Calculated properties

Formula, Space group, System, experiment, Method, Cell volume per atom [Å3/atom]
UCu2Si2, I4/mmm, -, volume 15.75 Å³/atom (diffraction), PET-OMat-S (machine-learned potential), 15.6
triclinic HgTe3Zn2, "P1, triclinic", -1.2% uniaxial strain parallel to [001], -, DFT-HSE06, 27.8